{"formula": "α-Sn", "sg": "Fd-3m", "xc": "PET-MAD-S 1.6 (machine-learned potential)", "bulk modulus B [GPa]": 38, "measured": "bulk modulus = 43 GPa (diamond cubic (alpha))"}
{"formula": "ordered GaP₀.₅As₀.₅", "sg": "P3m1", "xc": "r2SCAN", "bulk modulus B [GPa]": 80}
{"formula": "Fe6MnPt", "sg": "P4/mmm", "xc": "PET-OMat-S (machine-learned potential)", "bulk modulus B [GPa]": 156}
{"formula": "SnSi4C2Ge3", "sg": "Cm", "xc": "PET-OMat-S (machine-learned potential)", "bulk modulus B [GPa]": 95}
{"formula": "Ti₂N₂O", "sg": "Cmc2₁", "xc": "PBE", "bulk modulus B [GPa]": 101}
{"formula": "yttrium monophosphide", "sg": "Fm3̄m", "xc": "AM05", "bulk modulus B [GPa]": 90}
{"formula": "As", "sg": "Pm-3m", "xc": "LDA", "bulk modulus B [GPa]": 94, "measured": "As (R-3m): bulk modulus = 63.1 GPa (298 K)"}
{"formula": "ordered InP₀.₇₅As₀.₂₅", "sg": "Amm2", "xc": "MACE-MPA-0+D3(BJ) (machine-learned potential)", "bulk modulus B [GPa]": 69}
{"formula": "SnPb₆AlZr₁₀", "sg": "P3̄1m", "xc": "MACE-MPA-0 (machine-learned potential)", "bulk modulus B [GPa]": 108}
{"formula": "VZrN₂", "sg": "Pmmm", "xc": "SevenNet-0 (machine-learned potential)", "bulk modulus B [GPa]": 307}
{"formula": "ordered Mg₀.₂₅Cd₀.₇₅Se", "sg": "P3m1", "xc": "PBE", "bulk modulus B [GPa]": 45}
{"formula": "MnMg₇", "sg": "Fm3̄m", "case": "keeping the Mg₇Ti lattice", "xc": "MACE-MPA-0 (machine-learned potential)", "bulk modulus B [GPa]": 39}